Compound, Space group, System, expt., Theory, Remark, Result
α-CsCl, Pm-3m, "(110) surface, 14.4 Å film", CsCl (Pm-3m): ionisation energy 7.71 eV (photoelectric threshold), HSE06@PBE, -, valence band maximum below the vacuum level 6.44 eV
Ru₂LaSi₂, #139, "neutral vacant Ru site (Va_Ru), 25-atom cell", -, PBEsol, -, N(E) within ~0.4 eV of E_F 0.557 states/eV per atom
PbSnSi₄C₃Ge₃, #8, -, -, r2SCAN, -, N(E) within ~0.4 eV of E_F 0.215 states/eV per atom
1T-PtSe2, P-3m1, "sheet, 1 layer", "PtSe2 (1T monolayer, P-3m1): band gap 1.9 eV (monolayer, film, 8.5 K, scanning tunneling spectroscopy)", LDA, -, calculated bandgap 1.26 eV
Ga₆Te₃SeS₂, -, two-dimensional structure, -, PET-MAD-S 1.6 (machine-learned potential), doubtful: the cell and its end members may not have kept one structure, ΔE_mix vs. isostructural 2D Ga₂TeSe and 2D Ga₂TeS -0.518 meV atom⁻¹
VZrHfSe₆, #156, "two-dimensional structure, 2 layers", -, PBE+D3(BJ), -, nearest-neighbor distance averaged over all atoms 2.681 Å; z_max − z_min of the atomic positions 24.02 Å; mean layer spacing 13.27 Å
Li₂SeO₄, #14, -, Li2SeO4 (R-3): volume 12.41 Å³/atom (diffraction), SevenNet-0 (machine-learned potential), -, V/N 13.7 A^3/atom
hcp In, P63/mmc, "(0001) surface, 13.2 Å film", -, r2SCAN, -, N(E) within ~0.2 eV of E_F 0.477 states/eV per atom
TaWS3Se, P3m1, "P substituting for Se, 1 in 4", -, PET-OMAD-S (machine-learned potential), doubtful: it includes the strain energy of another functional's geometry, substitutional energy 0.92 eV
Si3Ge2Sn, P3m1, "As substituting for Ge (next to 4 Si), under +1% of biaxial strain in the (0001) plane (on the ordered crystal's own axes), 1 in 8", -, HSE06, doubtful, total spin moment m_s of the cell 0.000 Bohr magnetons; maximum site-projected spin moment 0.005 Bohr magnetons
Hf5Zr3Si8, C2, -, -, PET-OMat-S (machine-learned potential), -, polycrystalline shear modulus in the Voigt-Reuss-Hill approximation 88.20 GPa; Hill-averaged Young's modulus 220.1 GPa; ω_max(Γ) of the simulation cell 402.6 cm⁻¹; mixing energy relative to ZrSi and HfSi in the Cmcm structure -2.037 meV atom⁻¹
ordered In₀.₅Ga₀.₅Se (110) surface, #123, 8.6 Å film, -, PBE, -, surface energy 0.19 J m⁻²
Ga₃InSe₃S, #156, -, -, HSE06@PBE, -, calculated largest spacing between adjacent energy levels near the Fermi level 1.361 eV; calculated energy separation between the highest filled and lowest empty states 1.361 eV
ordered LiBr₀.₅Cl₀.₅, #123, -, -, PBE, -, θ_D^el 313.5 K
AuPd (112̄0) surface, #166, 7.2 Å film, -, PBE, -, N(E) within ~0.2 eV of E_F 0.768 states/eV per atom
SnTiSe₄, #74, -, -, MACE-MPA-0 (machine-learned potential), without LO-TO splitting, maximum zone-center phonon frequency (no LO-TO splitting) 245 cm⁻¹